Computed values

alpha-BeCl2 by r2SCANh → E_f -1.65 eV atom⁻¹ [experiment: formation enthalpy = -490 kJ/mol, or -1.693 eV/atom (powder, 298 K, reaction calorimetry)]